First-principles data

* CsRb$_{2}$MgI$_{5}$ (Immm, No. 71): DFT-PBEsol Hill shear modulus 5.21 GPa, polycrystalline Young's modulus (Hill) 13.77 GPa, ν$_{H}$ 0.321, longitudinal wave velocity of the polycrystalline aggregate 2.235 km s⁻¹, polycrystalline shear wave velocity 1.148 km s⁻¹
* Sb$_{3}$AlN$_{3}$P (P3m1, No. 156): hybrid DFT (HSE06) (remark: doubtful: the cell is unstable against strain in DFT) C$_{11}$ 66.67 GPa, C$_{12}$ 170.8 GPa, C$_{13}$ 51.76 GPa, C$_{33}$ 147.4 GPa, C$_{44}$ 15.89 GPa
* YVN2 (R-3m): PET-OMAD-S (machine-learned potential) wavenumber of the lowest-lying optical phonon at the Brillouin zone centre (negative if imaginary) 158.2 cm^-1
* ordered Hf$_{0.5}$Zr$_{0.5}$O$_{2}$ (Cmmm, No. 65), at 9 GPa: DFT-PBEsol (remark: without LO-TO splitting) highest optical phonon frequency at Γ 830 cm^-1
* ordered VW$_{0.5}$Mo$_{0.5}$ (Fm-3m, No. 225), at 6 GPa: DFT (r2SCAN) lattice constant a 6.075 Å, theoretical density 11.31 g/cm³, average distance from each atom to its closest neighbor 2.631 Å, min. W–1NN distance 2.631 Å, d$_{max}$ from W to its first coordination shell 2.631 Å, volumetric change -2.283 %
* SrInN (P4/nmm, No. 129): rev-vdW-DF2 DOS near E$_{F}$ (about ±0.4 eV) 0.173 states/eV per atom
* NaPN2 (Fd-3m): RPA@r2SCAN formation energy from the elements -0.36 eV per atom
* LaAg2Al2 (I4/mmm), +1.5% biaxial strain in the (110) plane: hybrid DFT (HSE06) wavenumber of the lowest-lying optical phonon at the Brillouin zone centre (negative if imaginary) 58.62 cm^-1
* MgCd2S3 (Immm): hybrid DFT (HSE06) formation energy from the elements -0.91 eV per atom
* KAlSe2 (R-3m): DFT (r2SCAN) electron band mass 0.37 m_e
* ordered Zn$_{0.75}$Cd$_{0.25}$As$_{2}$ (P-3m1, No. 164): DFT (r2SCAN) (remark: doubtful) DOS near E$_{F}$ (about ±0.4 eV) 0.386 states/eV per atom
* BaLaPt$_{2}$Zn$_{2}$ (P-3m1, No. 164): hybrid DFT (HSE06) (remark: without LO-TO splitting) highest optical phonon frequency at Γ 175 cm^-1
* rock-salt AlN, -3% biaxial strain in the (110) plane, other dimensions held: B1WC calculated lowest direct band-gap energy E$_{dir}$ 7.884 eV [lab value: AlN (F-43m): smallest direct gap 5.93 eV (film, spectroscopic ellipsometry)]
* Nb$_{3}$Ta$_{2}$Mo$_{2}$ (R-3m, No. 166): DFT (r2SCAN) theoretical density 11.48 g/cm³, average distance from each atom to its closest neighbor 2.743 Å, lattice constant a 4.606 Å, unit-cell parameter c 19.67 Å, ⟨d$_{NN}$⟩ (Ta site, 14-fold coordination) 3.006 Å
* OsSi2 (P4/mmm): DFT-PBEsol (remark: doubtful) Fermi velocity averaged over the Fermi surface 4.472 10⁵ m/s
* LaInO$_{3}$ (P6$_{3}$/mmc, No. 194), at 4 GPa: DFT-PBEsol V/N 15.1 Å3/atom [lab value: LaInO3 (Pnma) at ambient pressure: volume 13.97 Å³/atom (295 K, diffraction)]
* 15R-ZnS, -4.5% uniaxial strain along [1-100]: Stillinger-Weber (force field) elastic strain energy 10.15 meV/atom, uniaxial stress (tension positive) -4.026 GPa
* Ga$_{3}$AlPAs$_{3}$ (Amm2, No. 38), +1.5% biaxial strain in the (001) plane, other dimensions held: DD-PBE0 calculated bandgap energy 1.22 eV
* ordered Mg$_{0.25}$Zn$_{0.75}$O (P-4m2, No. 115): SevenNet-l3i5 (machine-learned potential) V/N 12.3 Å3/atom
* Nb2GaAl3 (R-3m), at 3 GPa: hybrid DFT (HSE06) calculated bandgap energy 0.00 eV
* ordered Si$_{0.5}$Ge$_{0.5}$ (Pmma, No. 51): CHGNet 0.3.0 (machine-learned potential) V/N 22.0 Å3/atom
* CsIO$_{3}$ (R3m, No. 160): DFT (r2SCAN) (remark: without LO-TO splitting) highest optical phonon frequency at Γ 768 cm^-1
* PdNiIn$_{2}$ (P4/mmm, No. 123): MGGAC DOS near E$_{F}$ (about ±0.2 eV) 0.350 states/eV per atom, Fermi velocity averaged over the Fermi surface 8.771 10⁵ m/s
* LaNiZnGa (R3m, No. 160): DFT (r2SCAN) ρ(300 K) 87.6 μΩ-cm